{"compound": "LiScS₂", "space_group": "P3̄m1", "method": "LDA", "average volume per atom [Å³ per atom]": 16.8}
{"compound": "ScZrZn₂", "space_group": "P4/mmm", "method": "PBEsol", "average volume per atom [Å³ per atom]": 17.9}
{"compound": "CuInSiTe3Se", "space_group": "P1", "method": "PET-OMAD-S (machine-learned potential)", "average volume per atom [Å³ per atom]": 27.9}
{"compound": "CuNi2Co3", "space_group": "P4/mmm", "method": "MACE-MPA-0 (machine-learned potential)", "average volume per atom [Å³ per atom]": 11.1}
{"compound": "InHCl", "space_group": "I4/mmm", "system": "at 6 GPa", "method": "HISS", "average volume per atom [Å³ per atom]": 18.9}
{"compound": "Zn₂SiO₄", "space_group": "I4̄2d", "lab value": "Zn2SiO4 (R-3): volume = 12.42 Å³/atom (diffraction)", "method": "r2SCAN", "average volume per atom [Å³ per atom]": 11.3}
{"compound": "ZrNi₅", "space_group": "Cmmm", "method": "HSE06", "average volume per atom [Å³ per atom]": 12.0}
{"compound": "AsSe₄SF", "space_group": "P1", "method": "HSE06+D3(BJ)", "average volume per atom [Å³ per atom]": 24.0}
{"compound": "SbGa₃P₄", "space_group": "P3m1", "method": "PBEsol", "average volume per atom [Å³ per atom]": 22.3}
{"compound": "Fe₇Ni", "space_group": "R3̄m", "method": "PBEsol", "average volume per atom [Å³ per atom]": 11.0}
{"compound": "CaZnSn", "space_group": "P63mc", "system": "at 1.5 GPa", "lab value": "CaZnSn (P63mc) at ambient pressure: volume = 23.86 Å³/atom (diffraction)", "method": "LDA", "average volume per atom [Å³ per atom]": 21.3}
{"compound": "alpha-ThSi2-type LaGe₂", "method": "HSE06", "average volume per atom [Å³ per atom]": 23.9}
{"compound": "Ti3TaO7", "space_group": "C2221", "method": "r2SCAN", "remark": "doubtful", "average volume per atom [Å³ per atom]": 10.7}
{"compound": "GaAl₂As₂Bi", "space_group": "I4̄m2", "method": "LDA", "average volume per atom [Å³ per atom]": 25.0}
{"compound": "BaCrF6", "space_group": "R-3m", "system": "-0.5% biaxial strain in the (0001) plane", "lab value": "unstrained BaCrF6 (R-3m): volume = 13.83 Å³/atom (diffraction)", "method": "MACE-MPA-0 (machine-learned potential)", "average volume per atom [Å³ per atom]": 15.1}
{"compound": "Si₂Ge₃C", "space_group": "Imm2", "method": "r2SCAN", "average volume per atom [Å³ per atom]": 17.9}
{"compound": "BAl₄Sb₅", "space_group": "Cm", "method": "HSE06", "average volume per atom [Å³ per atom]": 26.8}
{"compound": "PtGe2", "space_group": "Pnnm", "lab value": "volume = 17.39 Å³/atom (diffraction)", "method": "r2SCAN-L", "average volume per atom [Å³ per atom]": 18.1}
{"compound": "CoSb₃", "space_group": "Im3̄", "lab value": "volume = 23.69 Å³/atom (diffraction)", "method": "PET-MAD-S 1.6 (machine-learned potential)", "average volume per atom [Å³ per atom]": 23.2}
{"compound": "L21 NbRu₂Al", "system": "uniaxially strained by +1.5% along [111]", "lab value": "unstrained NbRu2Al (Fm-3m): volume = 14.43 Å³/atom (diffraction)", "method": "SevenNet-0 (machine-learned potential)", "average volume per atom [Å³ per atom]": 14.9}
{"compound": "GaBP₂", "space_group": "P4̄m2", "method": "PBEsol", "average volume per atom [Å³ per atom]": 15.5}
{"compound": "CsNaTiO₃", "space_group": "Cmcm", "method": "r2SCAN", "average volume per atom [Å³ per atom]": 15.8}
{"compound": "InAl2BN4", "space_group": "P-42m", "system": "at 10 GPa", "method": "SCAN", "average volume per atom [Å³ per atom]": 9.8}
{"compound": "K₂NaCaF₆", "space_group": "Fm3̄m", "system": "6 GPa", "method": "r2SCAN+D3(BJ)", "average volume per atom [Å³ per atom]": 14.7}